wurtzite cadmium monosulfide (10-10) surface, 7.2 Å film
functional: PBE
ionization energy: 5.9 eV
measured: CdS (P63mc): ionisation energy = 7.21 eV

lutetium sesquioxide (Lu2O3) (#164), (0001) surface, 11.3 Å film
functional: HSE06@PBE
ionization energy: 8.0 eV

sinoite (disilicon dinitride oxide), (010) surface, 5.5 Å film
functional: PBEsol
ionization energy: 6.1 eV

α-cristobalite silicon(IV) oxide (001) surface, 5.3 Å film
functional: PBEsol
ionization energy: 7.8 eV
measured: SiO2 (amorphous): ionisation energy = 9.4 eV

ordered BiSbSe0.5Te2S0.5, two-dimensional crystal
functional: PBE0@PBE
remark: doubtful
ionization energy: 6.1 eV

Al5PAs4 (Imm2), (100) surface, 4.0 Å film
functional: PBE
ionization energy: 5.7 eV

ordered Cd0.2Zn0.8Se (11-20) surface (#160), 6.1 Å film
functional: PBE
ionization energy: 5.6 eV

Bi3SbSeTe5 (#8), two-dimensional crystal, 1 layer
functional: rVV10
remark: doubtful
ionization energy: 5.6 eV

diamond-cubic germanium (001) surface, 7.1 Å film, hydrogen-capped
functional: MS2
ionization energy: 5.2 eV

BiSbTe3 (P2/m), sheet, 1 layer
functional: PBE0@PBE
ionization energy: 5.6 eV

moly disulfide (MoS2), neutral S vacancy defect (Vac_S) in a sheet, under +1.5% of biaxial strain in its plane, 36-atom cell
functional: PBE
ionization energy: 5.8 eV

Hg2SSe (P3m1), (11-20) surface, 8.5 Å film
functional: HSEsol
ionization energy: 6.2 eV

ordered Ge0.5Sn0.5O2 (010) surface (#65), 10.0 Å film
functional: PBE
ionization energy: 7.2 eV

ordered Ge0.5Si0.5O2 (100) surface (#31), 4.2 Å film
functional: PBE
ionization energy: 7.2 eV

MoSeTe (#164), two-dimensional crystal, 1 layer
functional: PBEsol
remark: doubtful
ionization energy: 4.8 eV

lithium tetrathiophosphate (Li3PS4) (#121), (100) surface, 8.4 Å film
functional: HSE06@PBE
ionization energy: 6.5 eV

wurtzite beryllium selenide (11-20) surface, 11.0 Å film
functional: LDA
ionization energy: 6.2 eV

rock-salt scandium(III) nitride (110) surface, 6.3 Å film
functional: PBEsol
ionization energy: 3.5 eV

MgS (P63mc), (10-10) surface, 6.9 Å film
functional: PBEsol
ionization energy: 6.2 eV

ordered W0.5Mo0.5O2, two-dimensional crystal
functional: rev-vdW-DF2
ionization energy: 6.8 eV

WMo3S8 (Cm), sheet, 1 layer
functional: r2SCAN+D3(BJ)
ionization energy: 6.1 eV

YScInN3, (010) thin film, about 7 Å thick (on the ordered crystal's own axes), with La for the outermost Y
functional: PBE
ionization energy: 3.3 eV

zinc-blende ZnTe (110) surface, 4.3 Å film
functional: RPBE
ionization energy: 5.2 eV
measured: ionisation energy = 5.76 eV ((110) face)

SnSi2 (010) surface (#44), 12.3 Å film, hydrogen-capped
functional: HSE06@PBE
ionization energy: 4.7 eV

GaAl2Sb2As (Imm2), (100) surface, 8.6 Å film
functional: HSE06@PBE
ionization energy: 5.3 eV

Lu2YN3 (Immm), (010) surface, 9.6 Å film
functional: r2SCAN
ionization energy: 3.2 eV

high-pressure rhombohedral KO3Cl (11-20) surface, 11.4 Å film
functional: PBE
ionization energy: 6.5 eV

Cd3SeTe2 (100) surface (#44), 9.0 Å film
functional: WC
ionization energy: 5.5 eV

SnGeRhVTe6, two-dimensional crystal
functional: r2SCAN
remark: doubtful
ionization energy: 4.9 eV

diantimony triselenide (Sb2Se3), substitutional I on the Se site (I_Se) (site 1 of 3) in a sheet, 8.33% I
functional: WC
remark: doubtful
ionization energy: 4.4 eV

BiPTa2O4S4 (Cm), sheet, 1 layer
functional: HSE06
remark: doubtful
ionization energy: 7.0 eV

SnGeSi (C2/m), (100) surface, 12.4 Å film, hydrogen-capped
functional: PBEsol
ionization energy: 4.3 eV